First-principles data

1. Sn2S3Se [P21/m], -0.75% biaxial strain in the (001) plane: PBE0@PBE theoretical smallest direct gap 2.322 eV
2. strontium bismuth niobium oxide Sr₂BiNbO₆ [Pmm2], on the lattice of Ba2BiNbO6: PBE0@PBE theoretical smallest direct gap 3.946 eV
3. cadmium chloride CdCl₂ [R-3m], +2% biaxial strain in the (0001) plane, other dimensions held: PBE+D3(BJ) theoretical smallest direct gap 3.446 eV; vs experiment: unstrained CdCl2 (R-3m): band gap 6.4 eV (single crystal, near-normal-incidence reflectance)
4. gold lithium oxide AuLi₇O₄ [R-3m]: DFT-LDA theoretical smallest direct gap 2.681 eV